Simulation summary

DFT-PBE predicts that WMo (Cmmm) ((100) in-plane biaxial strain of -2%) has a V/N of 15.7 Å³ per atom. DFT-PBEsol predicts that InAlN2 (P3m1) ((11-20) in-plane biaxial strain of -1%) has a strain energy of 2.622 meV per atom and an average in-plane stress (tensile positive) of -3.117 GPa. HSE06@PBE predicts that Mo2SSe3 (P-6m2) ((0001) in-plane biaxial strain of +0.75%) has a theoretical band gap of 0.81 eV. As measured, PbBiO2Cl (Cmcm) has an optical gap of 2.45 eV (at an unstated temperature, by diffuse reflectance, on a powder). DFT-r2SCAN gives perite PbBiO2Cl a theoretical band gap of 2.40 eV.